Task: estimate the CHGNet 0.3.0 (machine-learned potential) result for a nanosheet of WTe$_{2}$ (tungsten telluride) (remark: without LO-TO splitting).
Answer: highest Γ-point phonon frequency 184 cm^-1

Q: What does PBE give for MgTiO3 (space group P4mm) (remark: without LO-TO splitting)?
A: The highest Γ-point phonon frequency is 820 cm^-1.
In the lab, MgTiO3 (R-3) shows a highest zone-centre phonon of 714 cm⁻¹ (powder, 293 K, Raman spectroscopy).

Q: What does PBEsol give for Ga3AsSb2 (space group I-4m2) (remark: without LO-TO splitting)?
A: The highest Γ-point phonon frequency is 235 cm^-1.

Task: estimate the PBE result for Ga$_{2}$PAs (space group P3m1) (remark: without LO-TO splitting).
Answer: highest Γ-point phonon frequency 336 cm^-1

Task: estimate the PET-OMAD-S (machine-learned potential) result for ZrSi$_{3}$C$_{3}$Sn (space group P3m1) (remark: without LO-TO splitting).
Answer: highest Γ-point phonon frequency 856 cm^-1

Task: estimate the PBEsol result for hcp lanthanum (remark: without LO-TO splitting).
Answer: highest Γ-point phonon frequency 84 cm^-1

Q: What does PET-OMat-S (machine-learned potential) give for Be4Se3S (space group P-43m) (-1% biaxial strain in the (111) plane) (remark: without LO-TO splitting)?
A: The highest Γ-point phonon frequency is 621 cm^-1.

Task: estimate the SevenNet-0 (machine-learned potential) result for CsLuC$_{2}$O$_{6}$ (space group C2/c) (remark: without LO-TO splitting).
Answer: highest Γ-point phonon frequency 1510 cm^-1

Q: What does r2SCAN give for ferroelectric CDP (-2.4% (001) biaxial strain, out-of-plane dimension fixed) (remark: without LO-TO splitting)?
A: The highest Γ-point phonon frequency is 2784 cm^-1.
As measured, unstrained CsH2PO4 (P21) has a highest zone-centre phonon of 2680 cm⁻¹ (80 K, Raman).

Q: What does SevenNet-l3i5 (machine-learned potential) give for LaBiGa$_{2}$O$_{6}$ (space group I$\bar{4}$2m) (remark: without LO-TO splitting)?
A: The highest Γ-point phonon frequency is 666 cm^-1.

Q: What does LDA give for C40 chromium disilicide (space group P6$_{2}$22) (at a pressure of 4.5 GPa) (remark: without LO-TO splitting)?
A: The highest Γ-point phonon frequency is 502 cm^-1.
When CrSi2 (P6222) is measured, the highest zone-centre phonon is 456 cm⁻¹ (the highest Raman-active mode, at 295 K, by Raman spectroscopy, on a single crystal).

Task: estimate the r²SCAN+rVV10 result for BiTeCl (bismuth telluride chloride) (space group P6$_{3}$mc) (remark: without LO-TO splitting).
Answer: highest Γ-point phonon frequency 196 cm^-1

Q: What does LDA give for alpha-stannous oxide (space group P4/nmm) (biaxial ε$_{∥}$ = +2%, (001) plane) (remark: without LO-TO splitting)?
A: The highest Γ-point phonon frequency is 438 cm^-1.

Q: What does PET-OMat-S (machine-learned potential) give for TiMo2N3 (space group P-3m1) (remark: without LO-TO splitting)?
A: The highest Γ-point phonon frequency is 568 cm^-1.

Task: estimate the PBEsol result for Al$_{3}$InP$_{4}$ (space group P$\bar{4}$3m) (biaxial ε$_{∥}$ = -0.5%, (001) plane) (remark: without LO-TO splitting).
Answer: highest Γ-point phonon frequency 427 cm^-1

Q: What does MACE-MPA-0 (machine-learned potential) give for InN (indium(III) nitride) (biaxial ε$_{∥}$ = -3.6%, (11$\bar{2}$0) plane) (remark: without LO-TO splitting)?
A: The highest Γ-point phonon frequency is 563 cm^-1.
Measurements on InN (F-43m) find a highest zone-centre phonon of 457 cm⁻¹ (film, Raman scattering).

Q: What does r2SCAN give for RuNiSi2 (space group P21) (+1.6% biaxial strain in the (100) plane) (remark: without LO-TO splitting)?
A: The highest Γ-point phonon frequency is 433 cm^-1.

Q: What does LDA give for rhombohedral bismuth(III) selenide (space group R$\bar{3}$m) (remark: without LO-TO splitting)?
A: The highest Γ-point phonon frequency is 180 cm^-1.
In the lab, Bi2Se3 (R-3m) shows a highest zone-centre phonon of 178 cm⁻¹ (at 4 K, by Raman scattering, on a single crystal).

Task: estimate the PET-OMAD-S+D3(BJ) (machine-learned potential) result for RbCdCl$_{3}$ (rubidium cadmium chloride) (space group P6$_{3}$mc) (remark: without LO-TO splitting).
Answer: highest Γ-point phonon frequency 274 cm^-1

Q: What does GFN1-xTB (tight binding) give for CaF2-type cobalt disilicide (biaxial ε$_{∥}$ = +1.6%, (001) plane) (remark: without LO-TO splitting)?
A: The highest Γ-point phonon frequency is 333 cm^-1.

Task: estimate the MACE-MPA-0 (machine-learned potential) result for W3Mo2CrN6 (space group C2/m) (remark: without LO-TO splitting).
Answer: highest Γ-point phonon frequency 621 cm^-1

Q: What does PET-OMAD-S (machine-learned potential) give for Cs$_{2}$RbGe$_{3}$I$_{9}$ (space group P$\bar{3}$m1) (remark: without LO-TO splitting)?
A: The highest Γ-point phonon frequency is 143 cm^-1.

Task: estimate the PBEsol result for Al$_{3}$P$_{2}$As (space group P3m1) (biaxial ε$_{∥}$ = -2.4%, (0001) plane) (remark: without LO-TO splitting).
Answer: highest Γ-point phonon frequency 446 cm^-1

Q: What does PBE give for InAlAsBi (space group R3m) (lattice fixed to that of InAlAsSb) (remark: without LO-TO splitting)?
A: The highest Γ-point phonon frequency is 347 cm^-1.

Q: What does MACE-MPA-0 (machine-learned potential) give for TaWAl (space group P$\bar{6}$m2) (remark: without LO-TO splitting)?
A: The highest Γ-point phonon frequency is 190 cm^-1.

Task: estimate the LDA result for Al$_{6}$PAs$_{2}$Sb$_{3}$ (space group P3m1) (biaxial ε$_{∥}$ = +2.25%, (0001) plane) (remark: without LO-TO splitting).
Answer: highest Γ-point phonon frequency 422 cm^-1

Q: What does PBEsol give for LiGaGe-type lithium zinc antimonide (remark: without LO-TO splitting)?
A: The highest Γ-point phonon frequency is 265 cm^-1.

Q: What does PBEsol give for GaAl$_{3}$N$_{4}$ (space group Pm) (biaxial ε$_{∥}$ = +2%, (010) plane) (remark: without LO-TO splitting)?
A: The highest Γ-point phonon frequency is 703 cm^-1.

Q: What does LDA give for alpha-Ti (space group P63/mmc) (remark: without LO-TO splitting)?
A: The highest Γ-point phonon frequency is 210 cm^-1.

Q: What does PET-OMat-S (machine-learned potential) give for Ru$_{3}$HgC (space group Pm$\bar{3}$m) (remark: without LO-TO splitting)?
A: The highest Γ-point phonon frequency is 424 cm^-1.

Q: What does PBEsol give for Ga$_{3}$AlP$_{4}$ (space group P3m1) (ε = +2% along [0001], all other strain components zero) (remark: without LO-TO splitting)?
A: The highest Γ-point phonon frequency is 428 cm^-1.

Task: estimate the PET-OMat-S (machine-learned potential) result for Ca3Mg (space group Fm-3m) (remark: without LO-TO splitting).
Answer: highest Γ-point phonon frequency 175 cm^-1